* BeZnPb2As4 (I-42m): DFT-PBEsol average volume per atom 25 A^3/atom
* MgGeO3 (P21/m): r²SCAN+D3(BJ) average volume per atom 12 A^3/atom; vs observed: MgGeO3 (C2/c): volume = 10.88 Å³/atom (293 K, diffraction)
* PbAuF5 (No. 2): PBE0+SOC average volume per atom 22 A^3/atom
* silver dicyanamide (AgC2N3) (No. 62): SevenNet-l3i5 (machine-learned potential) (remark: doubtful: it relaxed to a cell whose proportions differ from the given one's by over 8%) average volume per atom 18 A^3/atom; vs observed: volume = 14.53 Å³/atom (diffraction)
* Ti5C4O (No. 166): SOGGA average volume per atom 10 A^3/atom
* Ti2CoIrGe2 (No. 26): mBEEF average volume per atom 14 A^3/atom
* Cs2AgCoCl6 (No. 164): DFT (LDA) average volume per atom 25 A^3/atom
* CuMnO2 (P-1): DFT-PBEsol average volume per atom 11 A^3/atom; vs observed: CuMnO2 (C2/m): volume = 11.38 Å³/atom (diffraction)
* Hf4C2AsSe (P-6m2): DFT-r2SCAN average volume per atom 16 A^3/atom
* TiCr2RuC2 (P63/mmc): PET-OMat-S (machine-learned potential) average volume per atom 11 A^3/atom
* PtV2S6 (No. 12): r²SCAN+D3(BJ) average volume per atom 17 A^3/atom
* SrEuPd2As2 (No. 44): MACE-MPA-0 (machine-learned potential) average volume per atom 23 A^3/atom
* Ti3Co5 (Cmmm), +1% uniaxial strain along [001]: DFT-PBEsol average volume per atom 12 A^3/atom
* ZnAu2Ga (No. 194): DFT-r2SCAN average volume per atom 17 A^3/atom
* InGaAl3Sb5 (R3m): PET-OMat-S (machine-learned potential) average volume per atom 31 A^3/atom
* carbon diselenide (CSe2) (No. 164): optB88-vdW average volume per atom 17 A^3/atom
* FrRb2TaTe4 (No. 121), ordered I-42m structure: DFT-PBEsol average volume per atom 44 A^3/atom
* AgVS2 (No. 194): MACE-MPA-0 (machine-learned potential) average volume per atom 17 A^3/atom
* Heusler Ni2CuSn: r²SCAN+SOC average volume per atom 13 A^3/atom; vs observed: volume = 13.05 Å³/atom (diffraction)
* Mg2ZrGeO6 (No. 146): AM05 average volume per atom 11 A^3/atom
* Ta4Os2NiPdSn4 (No. 82): DFT-PBEsol average volume per atom 19 A^3/atom
* V3Mn2ReCo3Pt3 (No. 2), -1.5% biaxial strain parallel to (100): DFT-PBEsol (remark: doubtful) average volume per atom 12 A^3/atom
* Ag12Al5Sn (No. 189): DFT-r2SCAN average volume per atom 17 A^3/atom
* Hf3VN (No. 221): TM average volume per atom 17 A^3/atom
* CrRhPd6 (P4/mmm): DFT-PBEsol (remark: doubtful) average volume per atom 14 A^3/atom
* germanium disulfide (GeS2) (No. 137), pressurized to 4 GPa: rVV10 average volume per atom 21 A^3/atom; vs observed: GeS2 (I-42d) at ambient pressure: volume = 22.88 Å³/atom (diffraction)
* MgTiRh4Zn2 (P4/mmm), P4/mmm order with 100% unlike pairs: DFT-PBEsol average volume per atom 14 A^3/atom
* lanthanum zirconate (La2Zr2O7) (No. 12): CHGNet 0.3.0 (machine-learned potential) average volume per atom 19 A^3/atom; vs observed: La2Zr2O7 (Fd-3m): volume = 14.35 Å³/atom (diffraction)
* ordered Mo0.5W0.5S2 (No. 187): rev-vdW-DF2 average volume per atom 18 A^3/atom
* ordered Ba0.5Sr0.5NiZnGe2 (No. 21): PET-OMAD-S (machine-learned potential) average volume per atom 19 A^3/atom
* BiVCl6 (No. 148), uniaxially strained by +2% along [0001]: DFT-r2SCAN average volume per atom 25 A^3/atom
* AgBSi4N4 (No. 215): DFT-r2SCAN average volume per atom 28 A^3/atom